DFT results

MgZrRu₄ (F-43m, No. 216), ε_biax = +1% in the (001) plane; PET-OMAD-S (machine-learned potential); volume 15.8 Å³ per atom
PbSn4Se5 (R-3m); r2SCAN; volume 27.7 Å³ per atom
BaZnO2 (P3121); PET-OMat-S (machine-learned potential); volume 17.6 Å³ per atom; vs expt.: volume 16.84 Å³/atom (diffraction)
MnGa₄ (Im-3m, No. 229), at 8 gigapascals; MACE-MPA-0 (machine-learned potential); volume 16.4 Å³ per atom
Lu₂PbCl₂ (R-3m, No. 166); BEEF-vdW; volume 29.8 Å³ per atom
Y₄CS₃ (I4/mmm, No. 139); r2SCAN; volume 20.2 Å³ per atom
Ga₃AlN₂As₂ (Fmm2, No. 42); HSE06; volume 16.3 Å³ per atom
BaVN₃ (Cmcm, No. 63); HSE12s; volume 15.3 Å³ per atom
Y₃SbS₂ (Immm, No. 71); MACE-MPA-0 (machine-learned potential); volume 24.1 Å³ per atom
cubic double perovskite Ba₂ScTaO₆; LDA; volume 13.4 Å³ per atom
Ta₂MoN₃ (R32, No. 155); PBEsol; volume 10.4 Å³ per atom
Ca₄AsPO (I4mm, No. 107); r2SCAN; volume 22.1 Å³ per atom